DFT results

GeZnO$_{2}$ (R-3m) by MACE-MPA-0 (machine-learned potential) -> volume per atom 11.9 Å³ per atom
rocksalt CaO (Fm-3m) by GW (G0W0 from PBE) -> computed band gap E$_{g}$ 5.88 eV; vs lab value: band gap = 6.9 eV (direct, from optical data)
Al$_{2}$PAs (P-4m2), +3.6% shear strain between [100] and [001] by GFN1-xTB (tight binding) (remark: without LO-TO splitting) -> highest Γ-point phonon frequency 391 cm^-1
CoMnSb$_{4}$ (P2/m) by PET-OMat-S (machine-learned potential) -> volume per atom 20.7 Å³ per atom
MoLiC$_{2}$ (R-3m) by PET-OMAD-S (machine-learned potential) -> volume per atom 10.1 Å³ per atom
MoSeS (P-3m1), -1.6% biaxial strain in the (0001) plane by GLLB-SC -> computed band gap E$_{g}$ 1.27 eV; vs lab value: MoSeS (Janus 1H monolayer, P3m1): optical gap = 1.75 eV (monolayer, 77 K, photoluminescence)
Al$_{2}$S$_{3}$ (R-3c), +3% biaxial strain in the (0001) plane by GGA-PBE -> elastic strain energy 19.25 meV/atom, mean in-plane stress σ$_{∥}$ (positive = tensile) 5.657 GPa
TaAlCSi (R3m) by PET-OMat-S (machine-learned potential) (remark: without LO-TO splitting) -> highest Γ-point phonon frequency 639 cm^-1